| Crystal | Symmetry | Case | Method | Remark | Result | observed |
|---|---|---|---|---|---|---|
| NaGeH3 | R3m | - | QSGW | - | calculated electronic band gap 4.58 eV | - |
| Nb2O5 | C2/m | -0.8% uniaxial strain along [100] | SOGGA11 | doubtful: it relaxed to a cell whose proportions differ from the given one's by over 8%; without LO-TO splitting | highest phonon wavenumber at q = 0 (without LO–TO splitting) 944 cm⁻¹ | unstrained Nb2O5 (N, C2/m): highest zone-centre phonon = 995 cm⁻¹ (298 K) |
| Ag7Cu | Fm-3m | - | r2SCAN | - | density of states within about 0.2 eV of the Fermi energy 0.277 states/eV per atom | - |
| B-type Sc2O3 | C2/m | +1.5% uniaxial strain along [001], other dimensions held | r2SCAN | - | strain energy per atom 2.867 meV per atom; uniaxial tensile stress (negative in compression) 5.399 GPa | - |
| Ca3SnGe2Te6 | P1 | - | OFR2 | doubtful: it includes the strain energy of another functional's geometry | ΔH_mix relative to CaGeTe2 (Pm) and CaSnTe2 (Pm) 0.912 meV per atom | - |
| epsilon-Ag3Sn | Pmmn | +1% biaxial strain in the (001) plane | MACE-MPA-0 (machine-learned potential) | - | average volume per atom 19.6 Å^3/atom | unstrained Ag3Sn (Pmmn): volume = 18.49 Å³/atom (diffraction) |
| Sn5S2Se2Te | R3m | on the lattice of Ge5S2Se2Te | HSE06 | - | calculated electronic band gap 0.00 eV | - |
| AuBiTe2 | R-3m | on the lattice of InBiTe2 | HSE12 | - | density of states within about 0.2 eV of the Fermi energy 0.194 states/eV per atom; average v_F 4.917 10⁵ m/s | - |
| Sc6Sn2C | Fm-3m | - | LDA | - | average volume per atom 19.2 Å^3/atom | - |
| Rb2NaInF6 | I4/m | +2.4% biaxial strain in the (110) plane | PBEsol | - | length of lattice vector c 8.908 Å; ρ 4.145 g cm⁻³; mean nearest-neighbor separation 2.279 Å; d_min(In–first shell) 2.074 Å; maximum first-shell bond length around indium 2.096 Å; strain perpendicular to the (110) plane -1.366 % | - |
| Cs3Bi2Br9 | P-3m1 | -3% biaxial strain in the (0001) plane | mTASK | - | calculated electronic band gap 3.89 eV | unstrained Cs3Bi2Br9 (layered vacancy-ordered perovskite, P-3m1): optical gap = 2.46 eV (powder, UV-vis reflectance) |
| Zr4GaC2S | P-6m2 | - | vdW-DF3-opt1 | - | ΔE_f -1.20 eV/atom | - |
| Al4NPAs2 | Pm | - | r2SCAN | without LO-TO splitting | highest phonon wavenumber at q = 0 (without LO–TO splitting) 626 cm⁻¹ | - |
| purple plague (AuAl2) | Fm-3m | +1.2% biaxial strain in the (001) plane | HSE06 | without LO-TO splitting | highest phonon wavenumber at q = 0 (without LO–TO splitting) 272 cm⁻¹ | - |
| Lu2InS | R-3m | - | r2SCAN | - | calculated electronic band gap 0.00 eV | - |
| MgAu5As | P4/mmm | - | MACE-MPA-0 (machine-learned potential) | - | average volume per atom 19.2 Å^3/atom | - |